hexagonal BaVSe$_3$, (0001) plane strained biaxially by +1% by PBE -> volume 25.8 Å³/atom [lab value: unstrained BaVSe3 (P63/mmc): volume 24.87 Å³/atom (diffraction)]
PbFCl-type LaOI (P4/nmm) by PBEsol (remark: doubtful: it relaxed to a cell whose proportions differ from the given one's by over 8%) -> volume 26.3 Å³/atom [lab value: volume 26.12 Å³/atom (diffraction)]
ordered Ba$_{0.5}$Sr$_{0.5}$Hf$_{0.5}$Ti$_{0.5}$O$_3$ (F$\bar{4}$3m), (001) plane strained biaxially by -1.5% by PBEsol -> volume 12.8 Å³/atom
wurtzite AlN, (0001) plane strained biaxially by +2.4% by PBE+D4 -> volume 10.7 Å³/atom [lab value: unstrained AlN (P63mc): volume 10.43 Å³/atom (diffraction)]